According to r2SCAN, HgPt3O6 [Cmmm] has a G-modulus of 71 GPa and a modulus of elasticity of 193 GPa.
At the r2SCAN level, ZrIrBi [F-43m] shows a G-modulus of 63 GPa and a modulus of elasticity of 165 GPa.
At the r2SCAN level, monoclinic LaTaO4 shows a G-modulus of 60 GPa and a modulus of elasticity of 157 GPa.
According to r2SCAN, Fe3Ni3Pt2 [Pmmm] has a G-modulus of 94 GPa and a modulus of elasticity of 245 GPa.
At the r2SCAN level, Ga2SiO5 [Pnnm] shows a G-modulus of 73 GPa and a modulus of elasticity of 188 GPa.
At the r2SCAN level, Lu2O3 [Ia-3] shows a G-modulus of 75 GPa and a modulus of elasticity of 195 GPa. As measured, Lu2O3 (Ia-3) has a shear modulus of 69.31 GPa (Mn2O3 type, polycrystal, 293 K, 96% dense, resonance) and a Young's modulus of 204 GPa (powder, sonic resonance).
According to r2SCAN+rVV10, TaSe [R-3m] has a G-modulus of 27 GPa and a modulus of elasticity of 70 GPa.
At the r2SCAN level, rhombohedral YOF [R-3m] shows a G-modulus of 70 GPa and a modulus of elasticity of 180 GPa.
According to r2SCAN, L12 FePd3 has a G-modulus of 73 GPa and a modulus of elasticity of 195 GPa.
At the r2SCAN level, Hf3MoN4 [Pm-3m] (spin-unpolarized) shows a G-modulus of 143 GPa and a modulus of elasticity of 369 GPa.
At the PBEsol level, Fe4Al3Si [P4/mmm] shows a G-modulus of 123 GPa and a modulus of elasticity of 308 GPa.
According to r2SCAN, HfTi5N6 [C2/m] has a G-modulus of 185.7 GPa and a modulus of elasticity of 458 GPa.
At the r2SCAN level, Ba2MnS3 [Pnma] shows a G-modulus of 26 GPa and a modulus of elasticity of 66 GPa.
According to r2SCAN, V5Se8 [C2/m] has a G-modulus of 43 GPa and a modulus of elasticity of 105 GPa.
According to r2SCAN, Sc4Pt7Si2 [Pbam] has a G-modulus of 74.4 GPa and a modulus of elasticity of 196 GPa.
According to r2SCAN+rVV10, Ag4Hg3Sn2Se9 [P1] has a G-modulus of 10 GPa and a modulus of elasticity of 27 GPa.
At the r2SCAN level, NdCoZn4 [P-6m2] shows a G-modulus of 46 GPa and a modulus of elasticity of 119 GPa.
According to r2SCAN, OsGe [P213] has a G-modulus of 72.5 GPa and a modulus of elasticity of 194 GPa.
At the r2SCAN+rVV10 level, KHCO3 [P2_1/c] shows a G-modulus of 12 GPa and a modulus of elasticity of 31 GPa.
According to r2SCAN, SrNb2O4 [Pbcm] has a G-modulus of 80 GPa and a modulus of elasticity of 207 GPa.
According to r2SCAN, Sc4FeAl3 [P4/mmm] has a G-modulus of 34 GPa and a modulus of elasticity of 89 GPa.
At the r2SCAN level, MnCuGa [Imma] shows a G-modulus of 78 GPa and a modulus of elasticity of 189 GPa.
According to r2SCAN+U, double perovskite Ca2CoTeO6 has a G-modulus of 67 GPa and a modulus of elasticity of 176 GPa.
According to r2SCAN, Hf3Co4Ge2Si2 [Immm] has a G-modulus of 115 GPa and a modulus of elasticity of 284 GPa.